DFT results

| Formula | Space group | System | lab value | Method | Volume per atom [Å3/atom] |
|---|---|---|---|---|---|
| Ti2W3Cu | C2 | 12 GPa | - | PET-OMAD-S (machine-learned potential) | 14.4 |
| InGaN2 | P4/mmm | 5 GPa | - | PBEsol | 10.9 |
| Y3MnNi5 | R-3 | - | - | PBE | 16.8 |
| ScWPt2 | Amm2 | - | - | MACE-MPA-0 (machine-learned potential) | 16.6 |
| KLaSn2O6 | P4/mmm | - | - | r²SCAN+rVV10 | 13.3 |
| Fe4AsP | P4mm | +2.4% (001) biaxial strain | - | SevenNet-0 (machine-learned potential) | 12.4 |
| cristobalite-type boron arsenate | - | - | volume = 11.26 Å³/atom (diffraction) | revPBE | 12.4 |
| FeB-type TiSi | Pnma | - | - | r2SCAN | 14.8 |
| GeWO5 | I4mm | - | - | r2SCAN | 16.1 |
| NaSr2NbS6 | Fm-3m | - | - | PBEsol | 23.4 |
| Ag2TaNbO6 | R3 | - | - | PET-OMat-S (machine-learned potential) | 12.6 |
| Mg5Eu6C | R-3c | - | - | PBE+U | 34.1 |
| TiNbO4 | Cmmm | - | - | RPBE | 11.6 |
| Mg2Cd2SeTe3 | Amm2 | +2% uniaxial strain along [001] | - | PET-MAD-S 1.6 (machine-learned potential) | 32.7 |
| BiAgO2 | P63/mmc | - | - | r2SCAN | 18.4 |
| SnSiC2 | P3m1 | -2% uniaxial strain along [0001] | - | PBEsol | 12.9 |